Calculated properties

[hybrid DFT (HSE06)] Ba2CdTi2O7 [P-421m]: volume per atom = 18.1 Å³/atom
[r2SCAN+rVV10] Nb3Sb2Te5 [Pn-3m]: volume per atom = 23.9 Å³/atom
[DFT (r2SCAN)] BBaN7O2Si5 [#1]: volume per atom = 11.3 Å³/atom
[r2SCAN+rVV10] BrLi4SbSr2Te2 [#156]: volume per atom = 28.5 Å³/atom
[DFT (r2SCAN)] N5TaTi4 [#71]: volume per atom = 9.7 Å³/atom
[DFT (r2SCAN)] Al12Ba7KNaO24Te [#160]: volume per atom = 19.6 Å³/atom
[r2SCAN+rVV10] AuPd2Se6 [#148]: volume per atom = 20.1 Å³/atom
[r2SCAN+rVV10] KLa3Te4 [#139]: volume per atom = 34.8 Å³/atom
[DFT (r2SCAN)] Au3Sb4Y3 [#220]: volume per atom = 24.3 Å³/atom [experiment: volume = 23.66 Å³/atom (diffraction)]
[DFT (r2SCAN)] Ir3O6Sr [#12]: volume per atom = 14.2 Å³/atom
[r2SCAN+U] molybdenum trioxide (MoO3) [#173]: volume per atom = 15.0 Å³/atom [experiment: MoO3 (Pnma): volume = 12.69 Å³/atom (diffraction)]
[r2SCAN+rVV10] CsDySeS [P63mc]: volume per atom = 30.0 Å³/atom
[hybrid DFT (HSE06)] ilmenite-type lithium niobate: volume per atom = 11.2 Å³/atom [experiment: volume = 11.26 Å³/atom (diffraction)]
[DFT (r2SCAN)] K2(NO2)(NO3) [Pmc21]: volume per atom = 17.0 Å³/atom
[DFT (r2SCAN)] Li7AgCo8C32O32 [R3m]: volume per atom = 17.2 Å³/atom
[DFT (r2SCAN)] Al3S4Cl [C2]: volume per atom = 23.6 Å³/atom
[r2SCAN+rVV10] Bi2Cs4S [#12]: volume per atom = 43.9 Å³/atom
[DFT (r2SCAN)] Hf2N3Sr [#12]: volume per atom = 13.3 Å³/atom
[r2SCAN+rVV10] BiScS2 [C2/c]: volume per atom = 24.4 Å³/atom
[r2SCANh] S16SrZn15 [#31]: volume per atom = 20.3 Å³/atom
[r2SCANh] La2IrTa3O12 [P-31m]: volume per atom = 13.9 Å³/atom
[DFT (r2SCAN)] Li2ZnSnS3 [R3m]: volume per atom = 19.9 Å³/atom
[DFT (r2SCAN)] zirconium dialuminide (ZrAl2) [#65]: volume per atom = 18.0 Å³/atom
[r2SCAN+rVV10] Be3Cu4Sn [#129]: volume per atom = 12.1 Å³/atom
[r2SCAN+U] Ca2CrMgO6 [#14]: volume per atom = 10.8 Å³/atom
[DFT (r2SCAN)] AsB7K4Nb4O24 [#1]: volume per atom = 13.7 Å³/atom
[DFT (r2SCAN)] AlReSi [#63]: volume per atom = 13.4 Å³/atom
[r2SCAN+U] MgAl2TiO6 [R3]: volume per atom = 9.3 Å³/atom
[r2SCAN+rVV10] La4Au2Bi [I-42d]: volume per atom = 31.0 Å³/atom
[DFT (r2SCAN)] V3AuB5 [P-3m1]: volume per atom = 9.2 Å³/atom
[hybrid DFT (HSE06)] Li3Sr5Ag2Te5F5 [P2/c]: volume per atom = 22.4 Å³/atom
[DFT (r2SCAN)] AlC2ClTi4 [#194]: volume per atom = 13.7 Å³/atom